Computed values

* In2Al2P3As [R3m, rhombohedral], +1% uniaxial strain along [0001]: PBEsol (remark: doubtful) mean clamped-ion dielectric constant 10.17, polarization-averaged long-wavelength refractive index 3.188
* ZrTiPt [I4mm, tetragonal]: r2SCAN in-plane ρλ product 11.00 10⁻¹⁶ Ω m², bulk resistivity × MFP, c direction 15.53 10⁻¹⁶ Ω m²
* ZnCdHgSe2Te [Cm, monoclinic]: Stillinger-Weber (force field) shear sound speed (polycrystalline) 1.819 km s⁻¹, Debye temperature from elastic constants 200.4 K
* Pb4SeTe3 [R-3m]: LC-ωPBE computed energy gap 4.76 eV
* Mg2ZnCdSe4 [Cm, monoclinic], +2% biaxial strain in the (010) plane: HSE06 computed minimum direct energy gap 2.370 eV
* Ba2CuNiGe6 [Amm2, orthorhombic], at 8 GPa: AM05 V/N 18.6 Å^3/atom
* Cs2NaGaH6 [Fm-3m, cubic], on the lattice of Cs2NaInH6: MS-PBEl computed energy gap 1.37 eV
* Ga3AlNAs3 [Pm], -0.5% biaxial strain in the (001) plane: HSE06 V/N 19.0 Å^3/atom
* BaSrScSbO6 [Cm]: GAM (remark: doubtful: the cell and its end members may not have kept one structure) mixing energy relative to Sr2ScSbO6 and Ba2ScSbO6 in the C2/m structure 10.67 meV atom⁻¹
* AuAlO2 [Pna21, orthorhombic]: M06-SX computed energy gap 2.50 eV
* CuHg2InTe4 [Cm]: r²SCAN+SOC (remark: doubtful: so small a gap may close between the k-points) computed energy gap 0.02 eV
* wurtzite cadmium selenide [P63mc, hexagonal], +2% biaxial strain in the (10-10) plane: HSE06 computed minimum direct energy gap 1.407 eV; vs experiment: unstrained CdSe (wurtzite, P63mc): band gap 1.73 eV
* scheelite calcium tungstate: PBEsol lattice parameter a 5.223 angstrom, unit cell dimension c 11.25 angstrom, theoretical density 6.230 g/cm³, mean distance to the closest neighbouring atom 1.897 angstrom, mean nearest-neighbour distance of O 1.793 angstrom; vs experiment: a = 5.242, c = 11.372 Å (scheelite, 298 K, X-ray diffraction), density 6.062 g/cm³ (scheelite)
* Ba2LaAu [P4/mmm, tetragonal]: HSE06 (remark: without LO-TO splitting) maximum zone-center phonon frequency (no LO-TO splitting) 86 1/cm
* LaZnAl [Imma]: PBEsol electron-phonon interaction constant lambda 0.603, electron mean free path at 300 K 4.591 nm
* In3AlAs4 [R3m], +0.8% uniaxial strain along [11-20]: r2SCAN computed energy gap 0.47 eV
* BaAu3In [I4mm, tetragonal]: r2SCAN ΔH_f -0.59 eV/atom
* Ag2Cu [P63/mmc, hexagonal], on the lattice of Pt2Cu: PBEsol resistivity ρ at 300 K 2.0 μΩ cm
* SnS2 [Fd-3m]: HSE06 V/N 23.6 Å^3/atom
* magnesium telluride [R3m, rhombohedral]: PET-OMat-S (machine-learned potential) V/N 34.5 Å^3/atom; vs experiment: MgTe (P63mc): volume 32.42 Å³/atom (diffraction)
* CaY2SnO6 [R3, rhombohedral], +3% biaxial strain in the (10-10) plane: LDA elastic strain energy 15.50 meV atom⁻¹, average of the two in-plane principal stresses (tension taken as positive) 6.062 GPa
* Rh3Al [Pm-3m, cubic], on the lattice of Rh3Ga: vdW-DF2 average DOS within approximately ±0.2 eV of the Fermi level 1.115 states/eV per atom, ⟨v_F⟩ 2.954 10⁵ m/s
* Ir2Rh3Al5 [P4/mmm, tetragonal]: r2SCAN ab-plane electron-phonon resistivity at 300 K 5.551 μΩ cm, ρ_ph(300 K) along c 5.522 μΩ cm, electron-phonon interaction constant lambda 0.156, electron mean free path at 300 K 59.51 nm
* Y2RuNiZn [Imm2]: HSEsol average DOS within approximately ±0.2 eV of the Fermi level 0.456 states/eV per atom
* LaPt3Al2 [P6/mmm, hexagonal], +2.25% shear strain between [0001] and [11-20]: HSE12s average DOS within approximately ±0.2 eV of the Fermi level 0.304 states/eV per atom, elastic strain energy 2.160 meV atom⁻¹, tangential stress 1.696 GPa
* Ag2TiSe3 [Imm2]: mTASK computed energy gap 1.32 eV
* Pd3NiSi2 [P-4m2]: SCAN+rVV10 (remark: doubtful) average DOS within approximately ±0.2 eV of the Fermi level 0.518 states/eV per atom
* Ta2Mo [P4/nmm]: r2SCAN computed energy gap 0.00 eV
* VMnGa [I4mm], -1.5% uniaxial strain along [001]: r2SCAN (remark: without LO-TO splitting) maximum zone-center phonon frequency (no LO-TO splitting) 358 1/cm
* CaCuP [P63/mmc, hexagonal]: r2SCAN ΔH_f -1.00 eV/atom
* TiMoC2 [R3m, rhombohedral]: r2SCAN average DOS within approximately ±0.2 eV of the Fermi level 0.049 states/eV per atom
* hafnium titanate [Pmc21, orthorhombic]: HSE06 computed minimum direct energy gap 4.623 eV